a hybrid's calculation of manganese's light (HSE06 ΔSCF on r2SCAN+U's structure, scaled to measurement) predicts that Na7Mg8Au7HfSn3Sb2O28 (#1) has an emission energy E_em of Mn²⁺ of 1.65 eV.
r2SCAN predicts that CaRhO3 (#62) has a modulus of rigidity of 77 GPa and a Young's modulus E of 199 GPa.